Within DFT-PBE, a ZrTi2N3(001) slab (space group Immm) (thickness t = 13.9 Å) is found to have an electron work function of 3.33 eV.
The (110) surface of rock-salt InP (space group Fm-3m) (3.9 Å film) was studied in revPBE, where its electron work function equals 4.52 eV. As measured, InP (F-43m) has a work function of 4.65 eV ((110) face).
Within DFT (LDA), an orthorhombic PtGe(010) slab (thickness t = 7.4 Å) is found to have an electron work function of 4.93 eV.
The I(S) defect (next to 1 Pt and 2 Zr) in a sheet of ZrPtS2Se2 (doped with 12.5% iodine) was studied in DFT (LDA) (remark: doubtful), where its electron work function equals 5.53 eV.
a HfTiSi2(100) slab (space group Pmn21) (thickness t = 5.6 Å) was studied in DFT-PBE, where its electron work function equals 3.94 eV.
Within revPBE, a (11-20) film of AgCd (about 8 Å thick) is found to have an electron work function of 3.52 eV.
a Ni2InSb(100) slab (space group Pmn21) (thickness t = 3.8 Å) was studied in DFT-PBE, where its electron work function equals 4.13 eV.
Within DFT-PBEsol, an IrCu(11-20) slab (space group R-3m) (thickness t = 5.3 Å) is found to have an electron work function of 5.08 eV.
a MgLiBi(110) slab (space group F-43m) (thickness t = 11.6 Å) was studied in DFT-PBE (remark: doubtful: the cells may differ in a second way, such as a distortion that only some of them made, so their differences needn't come from the stated change), where its electron work function equals 3.67 eV.
Within DFT-PBE, a (010) film of ScInN2 (about 8 Å thick ({110} on the underlying cubic axes), with Ga for the outermost Sc) is found to have an electron work function of 4.86 eV.
A two-dimensional (2D) nanosheet of TiSTe (space group P3m1) (3-layer slab) was studied in r2SCAN+D3(BJ) (remark: doubtful), where its electron work function equals 5.17 eV.
a beta-W(001) slab (thickness t = 5.7 Å) was studied in DFT-PBE, where its electron work function equals 3.77 eV. As measured, W (Im-3m) has a work function of 4.6 eV ((001) face, contact potential difference).
a Pt2Bi3Sb(0001) slab (space group R-3) (thickness t = 4.0 Å) was studied in DFT-r2SCAN, where its electron work function equals 3.91 eV.
a FePd(10-10) slab (space group R-3m) (thickness t = 5.5 Å) was studied in DFT-PBE, where its electron work function equals 4.45 eV.
A sheet of TiSnS2Se2 (space group P2/m) (1 layer) was studied in MS2, where its electron work function equals 5.92 eV.
The (10-10) surface of Tl3InGa2C3 (space group P-62m) (21.4 Å film) was studied in DFT-PBEsol, where its electron work function equals 3.78 eV.